Calculated properties

compound & space group & method & bulk elastic modulus [GPa] & expt. \\
\hline
NdMo6Sb2Te6 & R-3 & r2SCAN meta-GGA & 64 & - \\
MgGeO3 & P-31c & r2SCAN meta-GGA & 176 & MgGeO3 (ilmenite, R-3): bulk modulus = 187 GPa \\
LaTa2VO9 & P2_1 & r2SCAN meta-GGA & 133 & - \\
Y6Mg3O2N2Se6F2 & P-1 & r2SCAN+rVV10 & 92 & - \\